Calculated properties

| Compound | Symmetry | Functional | Remark | Theoretical energy gap [eV] | expt. |
|---|---|---|---|---|---|
| CuPtSbS3 | #19 | r²SCAN+rVV10 | - | 0.72 | - |
| ZrTiO4 (zirconium titanate) | #18 | HSE | - | 4.39 | ZrTiO4 (alloy, Pbcn): band gap 3.65 eV (diffuse reflectance at room temperature) |
| Na3As-type sodium phosphide | - | r²SCANh | - | 1.38 | - |
| ScTa3O6 | #148 | HSE | without spin-orbit coupling | 0.00 | - |
| ScAsO4 (scandium arsenate) | #65 | DD-r²SCANH with spin-orbit coupling | - | 3.63 | - |
| bixbyite indium oxide | - | r²SCANh | - | 2.49 | band gap 2.7 eV (bixbyite, indirect, from optical absorption, approximate) |
| Sc4TiP5 | #194 | r²SCAN | - | 0.00 | - |
| Tl2SiTe3 | #62 | HSE | - | 0.50 | - |
| InSbSe | #10 | HSE | - | 0.45 | - |
| BaSbAs | P21/m | HSE | - | 0.00 | - |
| HgCd2SeS2 | #44 | HSE | - | 1.19 | - |
| LiZn2GeO3N | #31 | HSE | - | 3.34 | - |
| Cs2CaP2O6 | #166 | HSE | - | 6.68 | - |
| CaPr2Ni2 | #166 | r²SCAN | 4f levels left out | 0.00 | - |
| TmCuZnS3 | #2 | HSE | 4f levels left out | 2.91 | - |
| SnGeTeSe | #160 | HSE | - | 0.62 | - |
| LiAlSn3 | #115 | HSE | - | 0.00 | - |
| Bi5Sb3S12 | #146 | HSE | - | 2.40 | - |
| SrCaTa3NbSi8O28 | P1 | HSE | - | 5.45 | - |
| Ti3Ru3AsP2 | #189 | r²SCAN+rVV10 | - | 0.00 | - |
| NaLi5Zn3Se3S3 | #157 | r²SCAN | - | 2.54 | - |
| HfTiSn2O6 | #146 | HSE | - | 2.79 | - |
| KScTi2O6 | #148 | PBE0 | - | 6.02 | - |
| Ta6Si5 | Ibam | r²SCAN | - | 0.00 | - |